PBEsol+U gives Mg2Zn2STe3 (Pmm2) (+2% uniaxial strain along [100]) an energy relative to the unstrained cell of 1.625 meV/atom and a uniaxial stress, positive in tension of 0.984 GPa.

DFT-r2SCAN gives cubic AsB (uniaxial strain ε = -1.5% along [001]) (remark: without LO-TO splitting) a highest zone-center phonon of 704 cm-1. When unstrained AsB (zinc blende, F-43m) is measured, the highest zone-centre phonon is 698 cm⁻¹ (single crystal, 294 K, Raman spectroscopy).

DFT-r2SCAN predicts that Cs4SSe (R-3m) (remark: doubtful) has a hole mass (harmonic mean over directions) of 2.273 m_e.

DFT-r2SCAN gives ZrTi2O (Cmmm) an electron-phonon coupling constant λ of 0.336 and an electrons' mean free path at 300 K of 5.857 nm.